Simulation summary

compound & space group & case & functional & remark & cell volume per atom [Å3/atom] & experimental value \\
\hline
Ti3N2O3 & Cm & -0.5% biaxial strain in the (010) plane & DFT (PBE) & - & 11.6 & - \\
alpha-titanium(III) oxide & - & - & DFT (PBE) & - & 10.5 & volume 10.44 Å³/atom (diffraction) \\
Ta2O5 & C2/m & - & PET-OMAD-S (machine-learned potential) & doubtful & 13.8 & Ta2O5 (Pmmm): volume 12.73 Å³/atom (diffraction) \\
CsCl-type RuSi & Pm-3m & - & PET-MAD-S 1.6 (machine-learned potential) & - & 12.4 & - \\
A15 V3Al & - & - & rVV10 & - & 13.9 & - \\
SnGeC6 & P-42m & - & r2SCAN meta-GGA & - & 9.5 & - \\
marcasite iron ditelluride & - & - & DFT (PBEsol) & - & 20.4 & volume 21.44 Å³/atom (diffraction) \\
Ba2LaPaO6 & Fm-3m & - & MACE-MPA-0 (machine-learned potential) & - & 18.8 & - \\
CdSe & Fm-3m & +1.2% uniaxial strain along [111] & PW91 & - & 23.6 & unstrained CdSe (P63mc): volume 28.05 Å³/atom (diffraction) \\
InGa2P2As & Imm2 & - & DFT (PBE) & - & 23.5 & - \\
silica (SiO2) & I41/amd & - & MACE-MPA-0+D3(BJ) (machine-learned potential) & - & 8.8 & SiO2 (P3221): volume 12.54 Å³/atom (diffraction) \\
In & C2/m & - & r2SCAN meta-GGA & - & 27.0 & In (I4/mmm): volume 25.49 Å³/atom (diffraction) \\
HfTi3O8 & Cmmm & +3% biaxial strain in the (010) plane & GFN1-xTB (tight binding) & - & 10.2 & - \\
half-Heusler ScPdSb & - & +2.25% biaxial strain in the (110) plane & SevenNet-l3i5+D3(BJ) (machine-learned potential) & - & 21.1 & - \\
α-Si3N4 & P31c & -0.5% uniaxial strain along [11-20] & PET-OMAD-S (machine-learned potential) & - & 10.5 & unstrained Si3N4 (P31c): volume 10.49 Å³/atom (diffraction) \\
cubic lead titanate & Pm-3m & - & RPBE & - & 12.8 & PbTiO3 (P4mm): volume 12.68 Å³/atom (298 K, diffraction) \\
TiSiC2 & P3m1 & P3m1 order with 25% unlike pairs & PET-OMAD-S (machine-learned potential) & - & 11.6 & - \\
silicon carbide (SiC) & P-6m2 & - & GFN1-xTB (tight binding) & - & 9.8 & SiC (24-layer polytype, R3m): volume 10.37 Å³/atom (diffraction) \\
Pb6Zn2S3Se5 & Pm & - & r2SCAN meta-GGA & - & 27.5 & - \\
InGaSe2 & P63mc & -1.5% biaxial strain in the (0001) plane & PET-OMat-S+D3(BJ) (machine-learned potential) & - & 26.4 & - \\
Mn2PtNi5 & P4/mmm & - & PET-OMat-S (machine-learned potential) & - & 11.9 & - \\
Mg2Hg3Zn3S8 & P3m1 & - & DFT (PBE) & - & 23.4 & - \\
SiGe & R-3m & - & PET-OMAD-S (machine-learned potential) & - & 21.3 & - \\
HfZrTiN3 & P3m1 & +2.4% biaxial strain in the (0001) plane & PET-MAD-S 1.6 (machine-learned potential) & - & 11.5 & - \\
TaMnGe4 & C2/m & +2.4% uniaxial strain along [010] & PET-OMat-S (machine-learned potential) & - & 15.6 & - \\
CaF2-type cobalt disilicide & - & - & SevenNet-0 (machine-learned potential) & - & 12.9 & volume 12.87 Å³/atom (diffraction) \\
Ca2ZrTiO6 & P4mm & - & DFT (PBE) & - & 13.7 & - \\
zirconium disulfide (ZrS2) & Fm-3m & - & DFT (PBE) & - & 20.5 & - \\
InAgTe2 & P-421m & +3% biaxial strain in the (100) plane & DFT (PBE) & - & 30.6 & unstrained InAgTe2 (I-42d): volume 33.02 Å³/atom (diffraction) \\
WRe & Cmmm & +2% biaxial strain in the (100) plane & SevenNet-l3i5 (machine-learned potential) & - & 15.8 & - \\
platinum dialuminide (PtAl2) & I4/mmm & -2% biaxial strain in the (001) plane & DFT (PBE) & - & 14.9 & unstrained PtAl2 (Fm-3m): volume 17.20 Å³/atom (diffraction) \\
Ni2AuAg & Pmm2 & -3% uniaxial strain along [100] & DFT (PBEsol) & - & 13.7 & - \\